Simulation summary

## trigonal Zr$_2$TiN$_3$ in P-3m1, trigonal
r2SCAN meta-GGA results
volume: 11.2 Å³/atom

## tetragonal ZrSiS (zirconium silicon sulfide) in P4/nmm, tetragonal
r2SCAN meta-GGA results
volume: 17.1 Å³/atom
lab value: volume 16.95 Å³/atom (diffraction)

## tetragonal HfZr$_2$TiO$_8$ in I-42m, tetragonal
DFT (PBEsol) results
volume: 10.8 Å³/atom

## tetragonal Tl$_6$Sb$_5$Bi in P-4m2, tetragonal
DFT (PBE) results
volume: 39.9 Å³/atom